r2SCAN run on CeMoO4Cl [Pc, no. 7] (remark: in its own antiferromagnetic order) finished: magnetic moment per atom = 0.00 Bohr magnetons per atom
revTPSS run on kagome CsTi3Bi5 finished: volume = 30.4 Å³ per atom
optB88-vdW run on orthorhombic ZnSiN2 [Pna2_1, no. 33] finished: volume = 10.5 Å³ per atom
optB88-vdW run on rock-salt SnTe [Fm-3m] finished: lattice constant a = 6.415 Å; vs lab value: a = 6.298 Å (cubic)
r2SCAN0 run on RbTi2(PO4)3 [R-3c] finished: polycrystalline shear modulus G = 67.5 GPa, Young's modulus of a randomly oriented polycrystal = 175 GPa, Poisson's ratio of a randomly oriented polycrystal = 0.292, c11 = 195 GPa, c12 = 80.8 GPa, c13 = 120 GPa
vdW-DF-cx run on beta-NbPt3 finished: enthalpy of formation = -0.69 eV/atom
r2SCANh run on hexagonal close-packed Y finished: volume = 34.0 Å³ per atom; vs lab value: volume = 33.79 Å³/atom (diffraction)
HSE06 run on Sr2YbNbO6 [P21/c] finished: electronic part of the relative permittivity (ε_el) = 4.05